Computed values

We ran PET-MAD-S 1.6 (machine-learned potential) on GaIn₂P₃ in Cmcm and found that its formation enthalpy is -0.1 eV per atom.
When NaLaHf₂O₆ in Imm2 is calculated with DFT-PBEsol, the formation enthalpy is -3.4 eV per atom.
When HfOsSi in P6̄2m is calculated with DFT (LDA), the formation enthalpy is -0.9 eV per atom.
When WNbGe₂Si₂ in P4mm is calculated with SCAN, the formation enthalpy is -0.2 eV per atom.
We ran MACE-MPA-0 (machine-learned potential) on Pb2BiTaO6 in P4/mmm and found that its formation enthalpy is -1.7 eV per atom.
When Sc₂InAl₂N₅ in R3̄m (R-3m order with 25% unlike pairs) is calculated with vdW-DF-cx (remark: doubtful: it includes the strain energy of another functional's geometry), the formation enthalpy is -1.5 eV per atom.
When Co₃PdB₂ in Fmm2 (spins ferromagnetic) is calculated with RPBE (remark: doubtful: it includes the strain energy of another functional's geometry), the formation enthalpy is 0.0 eV per atom.
We ran DFT-PBE on orthorhombic-I hafnium oxide (remark: doubtful: it includes the strain energy of another functional's geometry) and found that its formation enthalpy is -3.4 eV per atom. As measured, HfO2 (phase not stated) has a formation enthalpy of -273.6 kcal/mol (298.15 K, combustion calorimetry).
When Ba2ZrTiO6 in Fm-3m is calculated with DFT-PBE, the formation enthalpy is -3.2 eV per atom.
When SnPBr in P3m1 is calculated with PET-MAD-S 1.6 (machine-learned potential) (remark: doubtful: it includes the strain energy of another functional's geometry), the formation enthalpy is -0.2 eV per atom.
When ScInAlN3 in P3m1 is calculated with PET-OMAD-S (machine-learned potential), the formation enthalpy is -1.0 eV per atom.
We ran PET-MAD-S 1.6 (machine-learned potential) on Cd₅ZnP₂BiAs in Amm2 and found that its formation enthalpy is 0.0 eV per atom.
When Ni4InGaAl2 in Pmmm is calculated with DFT-PBEsol, the formation enthalpy is -0.5 eV per atom.
When Ru₃NiPt₂Al₆ in Cmmm is calculated with PET-OMat-S (machine-learned potential), the formation enthalpy is -0.8 eV per atom.
We ran DFT-PBEsol on Nb₃WSi₈ in Immm (remark: doubtful: it includes the strain energy of another functional's geometry) and found that its formation enthalpy is -0.5 eV per atom.
We ran DFT-PBE on marcasite-type ruthenium diphosphide and found that its formation enthalpy is -0.6 eV per atom.
We ran DFT (r2SCAN) on MgSnSb2 in R3m and found that its formation enthalpy is -0.2 eV per atom.
We ran SevenNet-0 (machine-learned potential) on IrCoAl₂ in Fm3̄m and found that its formation enthalpy is -0.8 eV per atom.
We ran DFT (LDA) on PbGeO₂ in P4/nmm (remark: doubtful: it includes the strain energy of another functional's geometry) and found that its formation enthalpy is -1.2 eV per atom.
We ran DFT (LDA) on a two-dimensional (2D) nanosheet of MgSiS₃ and found that its formation enthalpy is -0.7 eV per atom.
When zinc germanium nitride in R3m is calculated with DFT (LDA) (remark: doubtful: it includes the strain energy of another functional's geometry), the formation enthalpy is -0.3 eV per atom.
When rutile PtO2 in P42/mnm is calculated with SevenNet-l3i5 (machine-learned potential), the formation enthalpy is -0.4 eV per atom. Experiment gives PtO2 (phase not stated) a formation enthalpy of -134 kJ/mol (298 K).
We ran PET-OMat-S (machine-learned potential) on GePb2C2 in R3m (remark: doubtful: it includes the strain energy of another functional's geometry) and found that its formation enthalpy is 0.8 eV per atom.
We ran PET-OMat-S (machine-learned potential) on MgCd₃Te₄ in Cm (Cm order with 46% unlike pairs) and found that its formation enthalpy is -0.6 eV per atom.
When GaFeO3 in R-3 is calculated with DFT-PBE, the formation enthalpy is -1.5 eV per atom.
When Cd3NiS4 in Amm2 is calculated with DFT-PBEsol (remark: doubtful: it includes the strain energy of another functional's geometry), the formation enthalpy is -0.4 eV per atom.
When NbNBr in Pmn2₁ is calculated with SevenNet-0 (machine-learned potential), the formation enthalpy is -0.9 eV per atom.
When TiCo in P6̄m2 is calculated with PET-OMat-S (machine-learned potential), the formation enthalpy is -0.1 eV per atom. Experimentally, TiCo (Pm-3m) has a formation enthalpy of -82.6 kJ/mol, or -0.428 eV/atom (298 K, direct synthesis calorimetry).
We ran DFT-PBE on LuCo₉Ge₂ in I4₁/amd and found that its formation enthalpy is -0.2 eV per atom.
We ran rSCAN on Hf3Ti3AuAl2 in Amm2 (remark: doubtful: it includes the strain energy of another functional's geometry) and found that its formation enthalpy is -0.3 eV per atom.
When WZr₃Si₄ in Pm is calculated with DFT-PBE, the formation enthalpy is -0.7 eV per atom.
When LaBi2AlO6 in R3 is calculated with MACE-MPA-0 (machine-learned potential), the formation enthalpy is -2.3 eV per atom.